First-principles data

LaPtSi (I41md) by LDA → V/N 21.3 Å3/atom
NiCu2Sn4 intermetallic (C2/m), +2% uniaxial strain along [001] by r2SCAN → V/N 19.1 Å3/atom
Ge2Si3 (R3m) by PET-MAD-S 1.6 (machine-learned potential) → V/N 21.1 Å3/atom
CaNi3ZnAl intermetallic (P2/m) by MACE-MPA-0 (machine-learned potential) → V/N 15.2 Å3/atom
AgCoZnGa intermetallic (F-43m) by r2SCAN → V/N 14.1 Å3/atom
HfZrCN (P4/mmm) by r2SCAN → V/N 12.3 Å3/atom
RhPt5 (Cmmm), -3% biaxial strain in the (010) plane by PBEsol → V/N 14.4 Å3/atom
Fe2IrRuSi4Sr2 (C222) by PET-OMat-S (machine-learned potential) → V/N 17.7 Å3/atom
Ba2IrO4 (I4/mmm), -0.5% biaxial strain in the (110) plane by HSE06 → V/N 15.0 Å3/atom
InAl3P3Sb (Amm2) by PBEsol → V/N 23.5 Å3/atom
YCN2F (Cmcm) by LDA → V/N 11.0 Å3/atom
nickel tin fluoride NiSnF6 (R-3), -2% uniaxial strain along [0001] by r2SCAN-L → V/N 12.8 Å3/atom [experiment: unstrained NiSnF6 (R-3): volume = 13.18 Å³/atom (diffraction)]
zinc zirconium oxide Zn2ZrO4 (Imma) by r2SCAN → V/N 11.8 Å3/atom
scandium zirconium oxide Sc2ZrO (P6_3/mmc) by r2SCAN → V/N 17.4 Å3/atom
MgHfBi (P4/nmm) by r2SCAN → V/N 23.9 Å3/atom
CuNiSn4 intermetallic (R-3m) by r2SCAN+rVV10 → V/N 20.7 Å3/atom
diplatinum silicide (Fm-3m) by PBEsol → V/N 15.2 Å3/atom [experiment: Pt2Si (I4/mmm): volume = 15.49 Å³/atom (diffraction)]
beryllium antimonide (P-3m1) by PBEsol → V/N 16.7 Å3/atom
NiS2 (P-3m1) by LDA (remark: doubtful: it relaxed to a cell whose proportions differ from the given one's by over 8%) → V/N 14.0 Å3/atom [experiment: NiS2 (Pa-3): volume = 15.24 Å³/atom (135 K, diffraction)]
P4Si3 (P6_3/m) by HSE06 → V/N 21.4 Å3/atom
BaO8Sb2Zr (P-3m1) by PBEsol0 → V/N 17.5 Å3/atom
tungsten monohydride (P6_3/mmc), -4.5% biaxial strain in the (0001) plane by LAK → V/N 8.6 Å3/atom
YHfAu4 intermetallic (P4/mmm) by PET-OMAD-S (machine-learned potential) → V/N 19.0 Å3/atom
Ca2PdNiZn intermetallic (Imm2) by vdW-DF-cx → V/N 19.5 Å3/atom
AsGa2In2P3 (Pm) by SOGGA → V/N 23.0 Å3/atom
calcium actinium oxide CaAc2O4 (I4/mmm) by LDA → V/N 16.2 Å3/atom
GeSiW (P4/mmm) by vdW-DF2 → V/N 15.7 Å3/atom
potassium indium silicide KInSi (P-6m2) by r2SCAN → V/N 31.5 Å3/atom
GaOPSe2Te (P1) by r2SCAN → V/N 26.1 Å3/atom
HfZr3Ag2 intermetallic (P4mm) by PET-OMAD-S (machine-learned potential) → V/N 20.4 Å3/atom
TiNiCu intermetallic (I4mm) by PBEsol → V/N 12.4 Å3/atom
Zn2SSe (I-42d), +0.5% biaxial strain in the (110) plane by MACE-MPA-0 (machine-learned potential) → V/N 22.1 Å3/atom